PBE run on H1 Sn1 in P42/mmc, #131 finished: volume = 17.0 Å³/atom
PBEsol run on LaZn3Si2 in P6/mmm finished: density = 6.132 g/cm³, mean distance to the nearest neighbour = 2.660 Å, lattice constant a = 5.552 Å, lattice constant c = 3.968 Å, mean distance from the Zn site to its 4 nearest neighbours = 2.551 Å
GFN1-xTB (tight binding) run on Nb1 S3 Se1 W1 in P3m1, #156 (remark: doubtful: the average over energy may be far from the value at the Fermi level itself, and can even change the other way) finished: density of states within about 0.2 eV of the Fermi level = 0.772 states/eV per atom
PET-OMat-S+D3(BJ) (machine-learned potential) run on Bi1 Li2 Nb1 O6 in R-3, #148 finished: volume = 11.4 Å³/atom
LDA run on In2Al4As4BiP in P3m1, at 6 GPa finished: density of states within about 0.4 eV of the Fermi level = 0.143 states/eV per atom
LDA run on Mg4 S1 Se1 Te2 in I4/mmm, #139 (remark: doubtful: it includes the strain energy of another functional's geometry) finished: formation energy = -1.12 eV/atom
HSE06@PBE run on Ga2 In1 N3 in P63mc, #186, (0001) plane strained biaxially by -1.5% finished: calculated smallest direct gap = 1.495 eV
PW91 run on Se2 V1, freestanding sheet (remark: doubtful) finished: work function = 5.19 eV
PBE+U run on Co2 F9 Mn1 Rb3 in P63/mmc, #194 finished: formation energy = -2.77 eV/atom
PBE run on As1 Ga2 In1 P2 in I-4m2, #119 finished: lattice constant a = 4.052 Å, lattice constant c = 17.26 Å, density = 4.584 g/cm³, mean distance to the nearest neighbour = 2.452 Å
PET-OMat-S (machine-learned potential) run on ordered Ga0.5Al0.5N in P3m1, #156, ε_[0001] = -0.75%, uniaxial finished: lowest optical phonon at the zone centre (negative if imaginary) = 184.6 cm⁻¹
MACE-MPA-0 (machine-learned potential) run on Ba2 La1 O6 Ru1 in C2/m, #12 finished: formation energy = -2.52 eV/atom
PBEsol run on As1 Ga3 P2 in Cc, #9, using the In3P2As cell parameters finished: mean distance to the nearest neighbour = 2.551 Å, mean distance from the Ga site to its 4 nearest neighbours = 2.576 Å
SevenNet-l3i5+D3(BJ) (machine-learned potential) run on LuSi2NbO8 in I-4m2, -3% biaxial strain in the (001) plane finished: volume = 10.5 Å³/atom
PBEsol run on La1 P5 in P21/m, #11, (001) plane strained biaxially by +0.75% (remark: doubtful: this method may have relaxed the cell to another structure than the given one) finished: longest distance from La to its first shell of neighbours = 3.295 Å, strain normal to the (001) plane = -0.318 %
rev-vdW-DF2 run on ZrHfO4 in P-4m2, +2% biaxial strain in the (001) plane finished: volume = 11.5 Å³/atom
MACE-MPA-0 (machine-learned potential) run on D022 TiAl3 in I4/mmm finished: volume = 15.6 Å³/atom
LDA run on Mg1 O1 in Fm-3m, #225 finished: volume = 9.2 Å³/atom; vs measured: volume = 9.35 Å³/atom (300 K, diffraction)
PBE+SOC run on Nb1 S4 W1, freestanding sheet, using the NbWSe4 cell parameters finished: work function = 5.99 eV
SevenNet-l3i5 (machine-learned potential) run on C1 Mo1 W1 in I-4m2, #119, ε_[110] = -0.8%, uniaxial finished: volume = 12.6 Å³/atom
PBE run on cubic perovskite SrSnO3, ε_[111] = -2%, uniaxial finished: mean electron effective mass = 0.18 m_e
PBE+U run on Fe1 Mn2 O6 Rb5 in I-42d, #122 finished: largest spin moment on one atom = 4.410 μB
PBEsol run on Ge1 O8 Si1 Sn2 in C2, #5, (001) plane strained biaxially by -1% finished: calculated smallest direct gap = 2.622 eV
LDA run on Pb4 S1 Se1 Te2 in C2/m, #12 finished: volume = 28.8 Å³/atom